CoNi4Si10 (space group Immm) by PBEsol → formation energy -0.50 eV per atom
Rb2CaSnIBr5 (space group Pmmm) by PET-OMat-S+D3(BJ) (machine-learned potential) → formation energy -1.74 eV per atom
SnTiS4 (space group P2/m) by PBE+D3(BJ) → formation energy -0.89 eV per atom
Mg3CdZn2Se6 (space group P3m1) by revPBE (remark: doubtful: it includes the strain energy of another functional's geometry) → formation energy -0.93 eV per atom
ordered PbHf0.5Ti0.5O3 (space group P4/mmm) by LDA (remark: doubtful: it includes the strain energy of another functional's geometry) → formation energy -2.76 eV per atom
PbSi5C3Ge3 (space group Pm) by WC (remark: doubtful: it includes the strain energy of another functional's geometry) → formation energy 0.30 eV per atom
Ge3N2O3 (space group Cmc2_1) by LDA (remark: doubtful: it includes the strain energy of another functional's geometry) → formation energy -1.11 eV per atom
K4SbTaO6 (space group P3) by r2SCAN → formation energy -2.04 eV per atom
ordered Ta0.4Nb0.6N (space group C2/m) by TPSS (remark: doubtful: it includes the strain energy of another functional's geometry) → formation energy -1.01 eV per atom
W4Cu3 (space group Fmm2) by revPBE (remark: doubtful: it includes the strain energy of another functional's geometry) → formation energy 0.27 eV per atom
Hf3GeO8 (space group Cmmm) by PBEsol → formation energy -2.96 eV per atom
TbCo3Ga2 (space group P6/mmm) by PBE → formation energy -0.37 eV per atom
MgZnSnO4 (space group Pmma) by PBE → formation energy -1.89 eV per atom
B82 Ni2In by LDA (remark: doubtful: it includes the strain energy of another functional's geometry) → formation energy -0.04 eV per atom
YZrTaV (space group Pmm2) by PBE → formation energy 0.46 eV per atom
Sr2ScNbO6 (space group I4/m) by MACE-MPA-0 (machine-learned potential) → formation energy -3.24 eV per atom
Ag3Zn3InSn (space group Pm) by SevenNet-0 (machine-learned potential) → formation energy -0.01 eV per atom
AlB3N4 (space group P-6m2) by LDA → formation energy -0.92 eV per atom
ZrSiC2 (space group P3m1) by PBE (remark: doubtful: it includes the strain energy of another functional's geometry) → formation energy -0.03 eV per atom
Sr2TiNbO6 (space group Fm-3m) by MACE-MPA-0 (machine-learned potential) → formation energy -3.12 eV per atom
Fe3CoSb8O16 (space group C222) by PBE+U → formation energy -1.69 eV per atom
mitrofanovite Pt3Te4 by LDA (remark: doubtful: it includes the strain energy of another functional's geometry) → formation energy -0.32 eV per atom
nickel monoaluminide (space group Pnma) by PBEsol → formation energy -0.58 eV per atom [experimental value: NiAl (Pm-3m): formation enthalpy -120 kJ/mol, or -0.64 eV/atom (thermochemical measurement)]
ordered In0.75Ga0.25N (space group R3m) by PBEsol → formation energy -0.08 eV per atom